First-principles data

Crystal, Space group, Case, Method, Remark, Computed bandgap [eV], experimental value
monoclinic ScBN2, No. 12, "(001) facet, 9.8 Å thick", PBE, -, 0.00, -
trigonal PtSeTe, No. 156, "(11-20) facet, 11.8 Å thick", r2SCAN, -, 0.00, -
cubic intermetallic TaNb3, No. 225, "(110) facet, 11.6 Å thick", LDA, -, 0.00, -
HfGeSn2O8, Immm, -, PBE0@PBE, -, 3.65, -
α-quartz SiO2, No. 154, "(0001) facet, 5.5 Å thick", HSE06@PBE, -, 5.43, "bulk SiO2 (quartz, P3121): band gap 9.0 eV (approximate)"
Mg5Ge, R32, "(10-10) surface, 4.7 Å film", PBEsol, -, 0.00, -
CrB-type VB, Cmcm, "(001) surface, 8.9 Å film", PBEsol, -, 0.00, "bulk VB (Cmcm): band gap 0 eV (metallic, no gap)"
half-Heusler ZrNiSn, F-43m, "(110) surface, 10.7 Å film", LAK, -, 0.00, "bulk ZrNiSn (half-Heusler, F-43m): band gap 0.66 eV (single crystal, ARPES)"
InTe, P63/mmc, "sheet, 2 layers", LDA, -, 0.92, "InTe (P63/mmc): band gap 2.1 eV (film, 1 layer, scanning tunnelling spectroscopy)"
tetragonal HfSiSe, No. 129, "(100) facet, 7.1 Å thick", HSE06, "doubtful: the step to a band edge, which was taken from another method's bands, may not hold here", 0.56, -
CdCl2-type NiCl2, -, "nanosheet, 2 layers thick", rev-vdW-DF2, -, 0.89, bulk NiCl2 (R-3m): band gap 4.7 eV
iron selenide (FeSe), -, "(10-10)-oriented film, approximately 10 Å thick, with S on the outermost Se sites", PBEsol, -, 0.00, -
monoclinic indium gallium aluminum nitride (In2GaAlN4), No. 6, -, HSE06, -, 2.07, -
w-AlN, -, -, HSE06@PBE, -, 5.60, "band gap 6.2 eV (2H, direct)"
Ge3SSeTe, P3m1, "(11-20) surface, 9.9 Å film", LDA, "doubtful: the cells may differ in a second way, such as a distortion that only some of them made, so their differences needn't come from the stated change", 0.58, -
trigonal CdHgSSe, No. 156, "(11-20) facet, 8.6 Å thick", HSEsol, -, 1.93, -